DFT results

Formula & Space group & System & measured & Theory & Volume per atom [A^3/atom] \\
\hline
RbLiSnCl6 & P312 & P = 3 GPa & - & PBEsol & 25.4 \\
SrMg2H6 & P-31m & ε_biax = -1.5% in the (11-20) plane & - & r2SCAN & 12.7 \\
L12 Pt3Cu & Pm-3m & - & - & r2SCAN & 14.4 \\
La2NiP2 & I4/mmm & - & - & r2SCAN-L & 24.7 \\
LiNbO3-type lithium tantalate & - & - & volume = 10.57 Å³/atom (293 K, diffraction) & r2SCAN & 10.5 \\
CsCl-type cobalt aluminide & - & ε_biax = +3% in the (111) plane & - & MS-PBEl & 11.9 \\
PdSe2F & C2221 & uniaxially strained by +1% along [100] & - & r2SCAN+rVV10 & 18.8 \\
CaZn2Sn & Fm-3m & - & - & HSE06 & 21.8 \\